{"formula": "InGaN2 (indium gallium nitride)", "sg": "P-4m2", "case": "neutral nitrogen on the gallium site (N_{Ga}), 32-atom host supercell", "lab value": "In0.5Ga0.5N (alloy, wurtzite, P63mc): band gap 1.75 eV (film, 295 K, optical absorption)", "xc": "DFT (LDA)", "calculated maximum gap around the Fermi energy [eV]": 0.560, "calculated gap between the highest occupied and lowest unoccupied levels [eV]": 0.560}
{"formula": "GaAlO3 (gallium aluminum oxide)", "sg": "R3c", "lab value": "GaAlO3 (alloy, R-3c): band gap 6.45 eV (film, XPS energy-loss onset)", "xc": "DFT-PBEsol", "calculated maximum gap around the Fermi energy [eV]": 3.872, "calculated gap between the highest occupied and lowest unoccupied levels [eV]": 3.872}
{"formula": "GeSi2N4", "sg": "Imma", "xc": "PBE0@PBE", "calculated maximum gap around the Fermi energy [eV]": 3.845, "calculated gap between the highest occupied and lowest unoccupied levels [eV]": 3.845}
{"formula": "cubic perovskite TiSrO3", "lab value": "band gap 3.22 eV", "xc": "DFT (LDA)", "calculated maximum gap around the Fermi energy [eV]": 1.767, "calculated gap between the highest occupied and lowest unoccupied levels [eV]": 1.767}
{"formula": "HfZrTi2O8", "sg": "Cm", "xc": "r²SCAN+rVV10", "calculated maximum gap around the Fermi energy [eV]": 3.290, "calculated gap between the highest occupied and lowest unoccupied levels [eV]": 3.290}
{"formula": "Ge3Si", "sg": "P3m1", "xc": "r²SCAN0", "calculated maximum gap around the Fermi energy [eV]": 1.375, "calculated gap between the highest occupied and lowest unoccupied levels [eV]": 1.375}
{"formula": "HfSn4S7Se3", "sg": "P1", "xc": "PBE0@PBE", "calculated maximum gap around the Fermi energy [eV]": 1.949, "calculated gap between the highest occupied and lowest unoccupied levels [eV]": 1.949}
{"formula": "GeSi11", "sg": "Cm", "xc": "SCAN", "calculated maximum gap around the Fermi energy [eV]": 0.636, "calculated gap between the highest occupied and lowest unoccupied levels [eV]": 0.636}